Simulation summary

CuIr2Nb in I4/mmm by HSE06 -> calculated band gap 0.00 eV
SSeTeZn3 in Imm2 by rev-vdW-DF2 -> calculated band gap 0.84 eV
BaCuGe2 in R-3m by PBEsol -> calculated band gap 0.00 eV
alpha-N in Pa-3, at a pressure of 1 GPa by vdW-DF-cx -> calculated band gap 6.76 eV; vs expt.: N2 (Pa-3): optical gap 8.5 eV (film, 6 K, VUV absorption)
LaPd2Sb in R-3m by r2SCAN -> calculated band gap 0.00 eV
InTi3 in I4/mmm, -1% axial strain in the [001] direction by PBEsol+DMFT -> calculated band gap 0.00 eV
NiRe2O8 in P-3m1, +2% biaxial strain in the (0001) plane by evGW@r2SCAN -> calculated band gap 6.25 eV
GaAl2B2N5 in R3m by r2SCANh -> calculated band gap 3.75 eV
Al3AsBP3 in Pmm2, under biaxial strain of +0.5% in the (001) plane by ωB97X -> calculated band gap 5.99 eV
orthorhombic S2Si in Ibam, -0.75% axial strain in the [010] direction by rev-vdW-DF2 -> calculated band gap 2.52 eV
MgCdTe2 in P-4m2, -1.5% biaxial strain in the (001) plane by PBEsol -> calculated band gap 1.42 eV
AuLa2LiO2Te2 in P-4m2, under biaxial strain of +0.75% in the (001) plane by WC -> calculated band gap 1.22 eV
ordered AlP0.5As0.5 in R-3m by PBEsol -> calculated band gap 0.00 eV
Ba2Mg3CdGe4 in C222 by HISS -> calculated band gap 0.00 eV
AlC2SnV4 in P-6m2 by r2SCAN -> calculated band gap 0.00 eV
ordered Sr0.5Ca0.5PtGeSi2 in Amm2 by HISS -> calculated band gap 0.00 eV